calcium tin oxide (CaSn2O5) (space group C2/c); DFT-PBEsol; volume: 14.0 Å³ per atom
CN6O (space group Pnma), pressure: 2 GPa; r2SCAN+D3(BJ); volume: 11.5 Å³ per atom; vs observed: CN6O (Pnma) at ambient pressure: volume 13.58 Å³/atom (150 K, diffraction)
C2H3InClN (space group P2_1/m), pressure: 0.5 GPa; HSE06+D3; volume: 16.2 Å³ per atom
Ga2InP2Sb (space group Imm2), (010) in-plane biaxial strain of +1.5%; DFT-PBEsol; volume: 24.8 Å³ per atom
CaAgBi (space group P63mc), at 4 GPa; DFT-r2SCAN; volume: 24.8 Å³ per atom
Zn3CdS2Te2 (space group R3m); Stillinger-Weber (force field); volume: 25.0 Å³ per atom
Cs2SiAsP (space group Ima2); PET-OMAD-S (machine-learned potential); volume: 33.3 Å³ per atom
Ge3Si (space group Pmma); DFT-PBEsol; volume: 22.0 Å³ per atom